{"formula": "CdSn3Se2Te2", "sg": "No. 160", "case": "lattice fixed to that of CdPb3Se2Te2", "xc": "HSE06", "calculated band gap [eV]": 0.6}
{"formula": "In2AlN3", "sg": "P3m1", "case": "+1.5% uniaxial strain along [0001], other dimensions held", "xc": "LDA", "hole mass (harmonic mean over directions) [m_e]": 0.218}
{"formula": "CdGa2S2Se2", "sg": "No. 1", "xc": "r²SCAN", "transverse speed of sound in a polycrystal [km/s]": 2.188, "elastic Debye temperature [K]": 249.6}
{"formula": "ScIrTiSi2", "sg": "No. 12", "xc": "PET-OMat-S (machine-learned potential)", "shear modulus (Hill average) [GPa]": 79.41, "Young's modulus (Hill average) [GPa]": 201.8, "Poisson's ratio (Hill average)": 0.270, "longitudinal speed of sound in a polycrystal [km/s]": 5.986, "transverse speed of sound in a polycrystal [km/s]": 3.358, "elastic Debye temperature [K]": 440.7}
{"formula": "MgPbSSe", "sg": "P-6m2", "case": "+0.8% biaxial strain in the (0001) plane", "xc": "PBEsol", "remark": "doubtful", "static dielectric constant": 36}
{"formula": "Co4NiPt4Cu", "sg": "No. 8", "xc": "PBEsol", "density of states within about 0.2 eV of the Fermi level [states/eV per atom]": 1.016, "spin polarisation near the Fermi level [%]": -58.17, "largest spin moment on one atom [μB]": 1.915}
{"formula": "C22H14", "sg": "P-1", "xc": "HSE06+D3", "calculated band gap [eV]": 1.3, "expt.": "optical gap = 1.84 eV (single crystal, 20 K, transmission EELS)"}
{"formula": "MgMnZn2N", "sg": "No. 123", "case": "lattice fixed to that of MgMnNi2N", "xc": "PBEsol", "density of states within about 0.2 eV of the Fermi level [states/eV per atom]": 0.498, "spin polarisation near the Fermi level [%]": -4.06, "largest spin moment on one atom [μB]": 1.582, "magnetocrystalline anisotropy (positive for an easy axis) [meV/atom]": -0.019, "magnetocrystalline anisotropy per volume (positive for an easy axis) [MJ/m³]": -0.285, "orbital moment of the most magnetic element [μB]": 0.022}